BaCa4Co2N4 (P4/ncc): calculated and measured properties

Volume
- expt.: 19.33 Å³/atom (295 K, diffraction)
- calculated, r2SCAN: 19.03 Å³/atom